DFT results

Crystal, Symmetry, System, Method, Calculated minimum direct band gap [eV], expt.
rock-salt ScN, Fm-3m, "(001) surface, 13.6 Å thick", HSE06, 0.980, "bulk ScN (rock-salt, Fm-3m): smallest direct gap = 2.1 eV"
rhombohedral Al2SeS, R3m, "sheet, 4-layer slab", HSE06+D3(BJ), 3.168, -
monoclinic InGaAlN3, Cm, "(010) surface, 9.7 Å thick", HSE06@PBE, 2.476, -
BaNCSCl, P21/m, -, LAK, 4.728, -
zinc-blende SiGe, -, "(110) surface, H-terminated 5.9 Å slab", HSE06@PBE, 2.161, -
trigonal SnO2, P-3m1, "sheet, 1-layer-thick film", LDA, 3.077, SnO2 (P42/mnm): band gap = 3.6 eV (n-type)
orthorhombic CsI3, Pnma, "(001) surface, 5.2 Å thick", PBEsol, 1.978, bulk CsI3 (Pnma): band gap = 1.79 eV (single crystal)
Li4GeSiS6, Cm, "(010) surface, 5.9 Å film", HSEsol, 3.571, -
rhombohedral NaYF4, R-3m, "(11-20) surface, 7.7 Å thick", HSEsol, 7.997, -
rock-salt BaTe, Fm-3m, -, HSE06, 2.640, -
monoclinic CdHgCl4, C2/m, "sheet, 1-layer-thick film", PBE+D3, 2.847, -
tetragonal ScInN2, P4/mmm, "(110) surface, 6.8 Å thick", HSE06, 1.596, -
rutile-type SiO2, -, "(100) surface, 10.6 Å thick", HSE06@PBE, 6.545, "bulk SiO2 (P42/mnm): optical gap = 8.75 eV (single crystal, 290 K, optical absorption threshold)"
monoclinic Ga3AlN4, Cm, "(010) surface, 4.8 Å thick", WC, 1.385, "Ga3AlN4 (alloy, P63mc): band gap = 3.95 eV (film, 106 nm, 300 K, spectroscopic ellipsometry)"
rhombohedral B2CSe, R3m, "sheet, 2-layer slab", HSE06@PBE, 3.568, -
tetragonal AlPO4, I-4, -, HSE06@PBE, 7.561, -